compound	space group	case	lab value	theory	remark	volume [Å³/atom]
zinc-blende AlAs	No. 216	-	volume 22.67 Å³/atom (diffraction)	GFN1-xTB (tight binding)	-	21.7
trigonal S3TeWZr	No. 156	-	-	LDA	-	19.9
rhombohedral Fe2MnSi	No. 166	-0.75% biaxial strain in the (11-20) plane	unstrained Fe2MnSi (Fm-3m): volume 10.92 Å³/atom (diffraction)	PBE	doubtful	10.8
monoclinic Ge5Sn3	No. 6	-	-	PET-OMat-S (machine-learned potential)	-	28.5